Simulation summary

According to hybrid DFT (HSE06), β-B2O3 in Cmc2_1, #36 has a volume of 7 Å³/atom. Measurements on B2O3 (P3121) find a volume of 9.05 Å³/atom (diffraction).